With PBE, we obtain for trigonal ZrSi₅C₅Sn (space group P3m1) a density of states within about 0.4 eV of the Fermi level of 0.201 states/eV per atom.

When unstrained CdTe (F-43m) is measured, the highest zone-centre phonon is 141 cm⁻¹ (Raman scattering). Calculations on zinc-blende CdTe (-0.5% [111] uniaxial strain) with PBEsol (remark: without LO-TO splitting) yield a highest zone-center phonon of 142 cm⁻¹.

Calculations on tetragonal TaGe₂ (space group I4/mmm) with PBE+SOC yield a density of states within about 0.2 eV of the Fermi level of 0.283 states/eV per atom and a mean Fermi velocity of 7.636 10⁵ m/s.

With PBE, we obtain for monoclinic CoNiSi₂ (space group P2₁) a density of states within about 0.2 eV of the Fermi level of 0.405 states/eV per atom.

Calculations on orthorhombic TiPdSi₂ (space group Pmc2₁) with r2SCAN yield a density of states within about 0.2 eV of the Fermi level of 0.386 states/eV per atom.

Calculations on monoclinic Ge₅C₃ (space group Pm) with GFN1-xTB (tight binding) (remark: without LO-TO splitting) yield a highest zone-center phonon of 593 cm⁻¹.

Calculations on RuFeNiAl (space group F-43m) (+1.6% uniaxial strain along [111]) with LDA yield a magnetic moment of 0.99 μB per atom.

With PBEsol, we obtain for rhombohedral Ge₇Si₃ (space group R3m) (-3% [112̄0] uniaxial strain) a volume of 21.5 Å³ per atom.

Calculations on monoclinic YSc₂InN₄ (space group P2/m) (biaxially strained by +3.6% in the (001) plane) with PET-OMAD-S (machine-learned potential) yield a volume of 12.9 Å³ per atom.

With PBEsol, we obtain for tetragonal Na₂Mn₂AsSb (space group P4mm) a largest spin moment on one atom of 3.441 μB.

Measurements on Mn2Sb (Cu2Sb type, P4/nmm) find an ordered moment of 2.13 μB (for Mn, Mn I site). Calculations on Mn2Sb (space group P4/nmm) (spins ferromagnetic) with PBEsol yield a density of states within about 0.2 eV of the Fermi level of 0.948 states/eV per atom, a spin polarisation near the Fermi level of -5.97 % and a largest spin moment on one atom of 2.858 μB.

With PBEsol, we obtain for MgGeN2 (space group R3m) (+1.6% biaxial strain in the (0001) plane) a strain normal to the (0001) plane of -0.623 %.

Calculations on a sheet of ScSbSeSTe (in-plane εxx = εyy = +1%) with PBE yield an electron effective mass of 0.34 electron masses.

With LDA, we obtain for rhombohedral Mg₂SiGeO₆ (space group R3) (remark: without LO-TO splitting) a highest zone-center phonon of 748 cm⁻¹.

Measurements on Li (Im-3m) find a C44 of 8.89 GPa (bcc, single crystal, 298 K, adiabatic). With LDA, we obtain for body-centered cubic Li an elastic constant C44 of 14.20 GPa.

With PET-OMat-S (machine-learned potential), we obtain for rhombohedral Ga₂ScAlN₄ (space group R3m) (remark: without LO-TO splitting) a highest zone-center phonon of 687 cm⁻¹.